Calculated properties

At the DFT (PBEsol) level, ordered MgGeP0.5SbAs0.5 (C2) shows a longitudinal sound speed in the polycrystalline material of 4.318 km s⁻¹, a transverse acoustic velocity v_T in polycrystalline form of 2.252 km s⁻¹ and a Θ_D (elastic) of 250.6 K.
According to hybrid DFT (HSE06), the (110) surface of Ba2SrSeO6 (Fm-3m) (8.8 Å film) has an average nearest-neighbor distance ⟨d_NN⟩ of 2.039 Å, a z_max − z_min of the slab's atomic positions of 8.196 Å and a minimum distance between any two atoms of 1.731 Å.
According to DFT (r2SCAN), yttrium replacing vanadium in Pt3V (Pm-3m) (1 of 8 replaced) has a ΔE_sub of -1.64 eV.
According to DFT (r2SCAN), vanadium replacing cadmium (site 4 of 4) in ordered Cd0.8Hg0.2Se0.2Te0.8 (Cm) (1 of 12 replaced) (remark: doubtful: the moment doesn't fit the electron count, so bands are partly filled on this k-mesh) has a computed largest energy gap near the Fermi level of 0.352 eV and a computed occupied-unoccupied gap of 0.000 eV.
At the HISS level, a nanosheet of PtSn4S8Se2 (Cm) (2L) (remark: doubtful: the reference from which the result counts may be unsound) shows an EA of 4.79 eV.
At the DFT (PBEsol) level, ordered Ba2SiTe2.5S1.5 (P1) shows a computed band gap E_g of 1.71 eV.
At the hybrid DFT (HSE06) level, the (001) surface of BaSnF6 (Fm-3m) (13.6 Å film) shows an ionization potential (IP) of 10.36 eV.
According to RS-DDH, ordered Mg0.5Cd0.5In2O4 (C2/m) has a computed largest energy gap near the Fermi level of 2.518 eV and a computed occupied-unoccupied gap of 2.518 eV.
At the hybrid DFT (HSE06) level, AuSrAs(110) surface (I4_1md) (t_film = 4.6 Å) shows an EA of 3.27 eV.
At the DFT (PBEsol) level, a neutral Ir vacancy in CrFe4Ir (F-43m) (24-atom cell) (remark: doubtful) shows a DOS near E_F (about ±0.4 eV) of 0.969 states/eV per atom, a DOS spin polarization near E_F of 1.19 %, a M_tot per cell of 20.96 μB and a maximum local spin moment of 2.125 μB.
At the PBEsol+SOC level, the (10-10) surface of CrIr2 (P-62m) (6.2 Å film) shows a DOS near E_F (about ±0.2 eV) of 1.286 states/eV per atom, a maximum local spin moment of 2.038 μB and a maximum absolute local orbital moment of 0.057 μB.
According to HSEsol, silicon replacing arsenic in NiPt5As (Pmmm) (1 of 4 replaced) has a DOS near E_F (about ±0.4 eV) of 0.362 states/eV per atom, a M_tot per cell of 0.000 μB and a maximum local spin moment of 1.590 μB.
At the hybrid DFT (HSE06) level, ordered Mg0.5Hg0.5I(11-20) surface (R-3m) (t_film = 10.2 Å) shows a surface energy of 0.10 J m-2.
At the hybrid DFT (HSE06) level, neutral antisite rhodium on the gallium sublattice (next to 4 Fe and 8 Rh) in Ga2AuRh4Fe (P4/mmm) (32 atoms/cell) shows a DOS near E_F (about ±0.4 eV) of 0.418 states/eV per atom, a DOS spin polarization near E_F of -15.29 % and a maximum local spin moment of 3.661 μB.
At the HISS+SOC level, the (010) surface of Cs2TiF4Cl2 (C2/m) (10.3 Å film) shows an ionization potential (IP) of 8.69 eV.
At the SOGGA level, neutral interstitial oxygen in Sn2FeBa3O9 (P-3m1) (30-atom simulation cell, with respect to the elemental phases) (remark: doubtful: it includes the strain energy of another functional's geometry) shows an energy of formation of 1.11 eV.
According to DFT (PBEsol), Zn5Cu4Pd (P4/mmm) has a minimum optical phonon frequency ω_min at the Γ point (imaginary modes negative) of 68.67 cm^-1.
According to hybrid DFT (HSE06), CaBa2SeO6 (Fm-3m) has a unit cell dimension a of 8.183 Å, a density of 5.935 g cm⁻³, an average nearest-neighbor distance ⟨d_NN⟩ of 2.071 Å and a minimum distance between any two atoms of 1.802 Å.
According to r2SCAN+SOC, neutral interstitial carbon in Zn3Cu3Au2 (Pmmm) (32 atoms/cell) has a DOS near E_F (about ±0.4 eV) of 0.270 states/eV per atom.
According to r2SCAN+rVV10, the (10-10) surface of MoNi2 (P6/mmm) (10.5 Å film) has a DOS near E_F (about ±0.2 eV) of 1.038 states/eV per atom.
At the PBEsol+DMFT level, a neutral Ga vacancy in MnGa2SbO8 (Cmmm) (24-atom cell) shows a largest screened d-shell local moment in the paramagnetic phase of 1.157 μB and a largest instantaneous d-shell magnetic moment of 2.136 μB.
At the DFT (r2SCAN) level, Li2FrAs(010) surface (Pmmn) (t_film = 14.1 Å) shows an ionization potential (IP) of 2.70 eV.
At the GFN1-xTB (tight binding) level, Ge2Si5 (Cm) shows a computed largest energy gap near the Fermi level of 0.425 eV and a computed occupied-unoccupied gap of 0.425 eV.
According to DFT (PBEsol), the (11-20) surface of Pb5Se2Te3 (R-3m) (8.9 Å film) has a computed direct gap E_g,dir of 0.902 eV.
At the DFT (PBEsol) level, a neutral La-on-Al antisite (site 1 of 3) in La2AgCu3Al4 (P-4m2) (30-atom cell, from the pure elements) shows an energy of formation of 1.61 eV.
According to HISS, NiPt5GeSi2(010) surface (Amm2) (t_film = 5.8 Å) has an E_vac − E_F of 5.28 eV.
According to hybrid DFT (HSE06), tellurium replacing iodine in Cu2AgI4 (I-4) (1 of 20 replaced) has a ΔE_sub of 1.16 eV.
At the hybrid DFT (HSE06) level, neutral interstitial barium in cubic perovskite SnBaO3 (40 atoms/cell) shows a computed largest energy gap near the Fermi level of 2.171 eV and a computed occupied-unoccupied gap of 0.000 eV. Experiment gives undoped SnBaO3 (Pm-3m) a band gap of 3.15 eV (powder, diffuse reflectance).
At the DFT (r2SCAN) level, neutral interstitial oxygen in Pt6CrNb (P4/mmm) (32-atom simulation cell, with respect to the elemental phases) shows an energy of formation of 1.43 eV.
At the OFR2 level, a neutral La vacancy in LaZnHfAs3 (P21/m) (24-atom cell, from the pure elements) (remark: doubtful: it includes the strain energy of another functional's geometry) shows an energy of formation of 5.61 eV.
At the DFT (r2SCAN) level, NiRhMo2(110) surface (Pmmm) (t_film = 6.6 Å) shows an E_vac − E_F of 4.95 eV.
At the DFT (PBEsol) level, a neutral carbon monovacancy (next to 3 Hf and 3 Mo) in MoHf2Ti2C5 (R-3m) (40-atom simulation cell, with respect to the elemental phases) shows an energy of formation of 0.10 eV.